Computed values

With DFT (PBEsol), we obtain for scandium aluminate (ScAlO3) (R32) (uniaxial [0001] strain of -2%) a hole effective mass (harmonic mean over directions) of 1.108 m₀, a strain energy of 3.392 meV/atom and an axial stress under uniaxial loading (tensile positive) of -5.089 GPa.

With vdW-DF-C09, we obtain for rhombohedral KNbO3 (R3m) (started as R3c) (remark: doubtful: it includes the strain energy of another functional's geometry) an E_f of -2.8 eV per atom. Experimentally, KNbO3 (orthorhombic perovskite, Amm2) has a formation enthalpy of -1336 kJ/mol, or -2.769 eV/atom (powder, 298 K, oxide melt solution calorimetry with thermochemical cycle).